Calculated properties

1. rhombohedral LiCuIBr (space group #160): PBE0 calculated smallest direct gap 3.601 eV
2. PbSb2O6-type CaSb₂O₆: WC calculated smallest direct gap 2.912 eV
3. monoclinic ZrO₂, at 12 GPa: PBE calculated smallest direct gap 4.310 eV; vs measured: ZrO2 (monoclinic, P21/c) at ambient pressure: smallest direct gap = 5.3 eV (electron energy loss spectroscopy)
4. cubic RbPbI₃: HSE06 calculated smallest direct gap 1.862 eV